{"formula": "NbS2", "sg": "P42/mnm", "xc": "HISS", "computed bandgap energy [eV]": 0.00, "experiment": "NbS2 (2H, P63/mmc): band gap 0 eV (a metal, no gap)"}
{"formula": "Hf4ZrSe8Te2", "case": "neutral Zr-on-Hf antisite (site 2 of 4) in a sheet, 30-atom cell", "xc": "HSE06", "remark": "doubtful: the cell may not be fully relaxed", "E_vac − E_VBM [eV]": 5.20}
{"formula": "Rh2SrB2N", "sg": "I4/mmm", "xc": "r2SCAN+D3(BJ)-ATM", "DOS near EF (about ±0.4 eV) [states/eV per atom]": 0.250}
{"formula": "Co3CuNi", "sg": "Cm", "xc": "LDA", "remark": "doubtful: it includes the strain energy of another functional's geometry", "mixing enthalpy with respect to I4/m Co4Ni and I4/m Cu4Ni [meV/atom]": 68.27}
{"formula": "GaInPAs(010) surface", "sg": "Pmm2", "case": "10.2 Å thick layer", "xc": "HSE06", "mean nearest-neighbor separation [Å]": 2.469, "separation of the film's two opposite outermost atomic planes [Å]": 8.998, "shortest interatomic contact [Å]": 2.375}
{"formula": "barium tellurate (BaTeO4)", "sg": "P2_1/c", "xc": "HSE06", "length of lattice vector a [Å]": 5.962, "lattice parameter b [Å]": 5.054, "cell length c [Å]": 14.67, "experiment": "a = 5.908, b = 5.019 Å (single crystal, 295 K, single-crystal X-ray diffraction, on the paper's own axes)"}
{"formula": "YMn2Si", "sg": "R3m", "case": "(11-20) surface, 5.8 Å film", "xc": "r²SCAN", "remark": "doubtful", "DOS near EF (about ±0.2 eV) [states/eV per atom]": 0.612, "spin polarization near EF [%]": -17.35, "maximum spin magnetic moment on a single atom [μ_B]": 3.175}
{"formula": "InMg2Ba6(100) surface", "sg": "Fmmm", "case": "6.1 Å thick layer", "xc": "BLYP", "remark": "doubtful: it includes the strain energy of another functional's geometry", "surface energy γ [J m-2]": 0.38}